{"formula": "stannite CZGeS", "xc": "LDA", "calculated largest energy gap near the Fermi level [eV]": 0.560, "calculated highest occupied to lowest unoccupied eigenvalue gap [eV]": 0.560, "measured": "band gap 2.25 eV (stannite, 300 K, direct)"}
{"formula": "InS", "sg": "Pnnm", "case": "Si substituting for S, 1 in 16", "xc": "DD-PBE0", "calculated largest energy gap near the Fermi level [eV]": 1.956, "calculated highest occupied to lowest unoccupied eigenvalue gap [eV]": 1.956, "measured": "undoped InS (orthorhombic, Pnnm): band gap 1.9 eV"}
{"formula": "silicon(IV) oxide (SiO₂)", "sg": "No. 1", "xc": "r²SCANh", "calculated largest energy gap near the Fermi level [eV]": 7.387, "calculated highest occupied to lowest unoccupied eigenvalue gap [eV]": 7.387, "measured": "SiO2 (phase not stated): band gap 8.8 eV (approximate value)"}
{"formula": "S1 Se2 Zn3", "sg": "No. 156", "xc": "HISS", "calculated largest energy gap near the Fermi level [eV]": 2.996, "calculated highest occupied to lowest unoccupied eigenvalue gap [eV]": 2.996}
{"formula": "B1 O3 Sb1", "case": "P-for-Sb substitution (P_Sb) in a sheet, 1 in 6", "xc": "HSE06", "calculated largest energy gap near the Fermi level [eV]": 4.727, "calculated highest occupied to lowest unoccupied eigenvalue gap [eV]": 4.727}
{"formula": "Ba1 O8 S2 Sr1", "sg": "No. 164", "xc": "GGA-PBEsol", "calculated largest energy gap near the Fermi level [eV]": 5.115, "calculated highest occupied to lowest unoccupied eigenvalue gap [eV]": 5.115}
{"formula": "3R-silver gallate", "case": "Hf-for-Ga substitution (Hf_Ga), 1 in 7", "xc": "LDA", "calculated largest energy gap near the Fermi level [eV]": 0.706, "calculated highest occupied to lowest unoccupied eigenvalue gap [eV]": 0.000, "measured": "undoped AgGaO2 (3-layer polytype, R-3m): band gap 2.5 eV (powder, diffuse reflectance)"}
{"formula": "A-lanthanum sesquioxide", "case": "Si-for-O substitution (Si_O) (6-fold site), 16.7% Si", "xc": "HSE06", "calculated largest energy gap near the Fermi level [eV]": 1.367, "calculated highest occupied to lowest unoccupied eigenvalue gap [eV]": 0.000, "measured": "undoped La2O3 (P-3m1): band gap 5.4 eV (single crystal, optical absorption edge)"}
{"formula": "Al5 As5 In1 Sb1", "sg": "No. 8", "xc": "HSE06", "calculated largest energy gap near the Fermi level [eV]": 1.587, "calculated highest occupied to lowest unoccupied eigenvalue gap [eV]": 1.587}
{"formula": "Mg6 O8 Sn1", "sg": "No. 225", "case": "Cu-for-Mg substitution (Cu_Mg), 1 in 24", "xc": "r²SCAN", "remark": "doubtful", "calculated largest energy gap near the Fermi level [eV]": 2.394}
{"formula": "double perovskite Ba₂MoNiO₆", "case": "neutral Mo-on-Ni antisite (Mo_Ni), 40-atom cell", "xc": "optPBE-vdW", "remark": "not the ground state", "calculated largest energy gap near the Fermi level [eV]": 0.269, "calculated highest occupied to lowest unoccupied eigenvalue gap [eV]": 0.000}
{"formula": "Ba3 Cr2 S6", "sg": "No. 167", "case": "Sb-for-S substitution (Sb_S), 1 in 24", "xc": "HSE06", "remark": "not the ground state; doubtful", "calculated largest energy gap near the Fermi level [eV]": 1.175, "calculated highest occupied to lowest unoccupied eigenvalue gap [eV]": 1.175, "net spin magnetic moment per cell [Bohr magnetons]": 23, "maximum spin magnetic moment on a single atom [Bohr magnetons]": 3.266}
{"formula": "CsCrP2S7", "sg": "C2", "xc": "HSE06", "calculated largest energy gap near the Fermi level [eV]": 2.920, "calculated highest occupied to lowest unoccupied eigenvalue gap [eV]": 2.920, "maximum spin magnetic moment on a single atom [Bohr magnetons]": 2.943}
{"formula": "N8 Si3 Sn3", "sg": "No. 5", "case": "neutral Sn vacancy (V_Sn) (site 2 of 2), 28-atom cell", "xc": "mBEEF", "calculated largest energy gap near the Fermi level [eV]": 0.468, "calculated highest occupied to lowest unoccupied eigenvalue gap [eV]": 0.468}
{"formula": "Cs2Hg3Ge2S8", "sg": "P-1", "case": "neutral H interstitial, 30-atom cell", "xc": "TASK", "calculated largest energy gap near the Fermi level [eV]": 2.418, "calculated highest occupied to lowest unoccupied eigenvalue gap [eV]": 0.000}
{"formula": "Al1 As1 Ca2 Ge1", "sg": "No. 2", "case": "Pb-for-As substitution (Pb_As), 1 in 6", "xc": "HSE06", "calculated largest energy gap near the Fermi level [eV]": 0.224, "calculated highest occupied to lowest unoccupied eigenvalue gap [eV]": 0.224, "net spin magnetic moment per cell [Bohr magnetons]": 1, "maximum spin magnetic moment on a single atom [Bohr magnetons]": 0.223}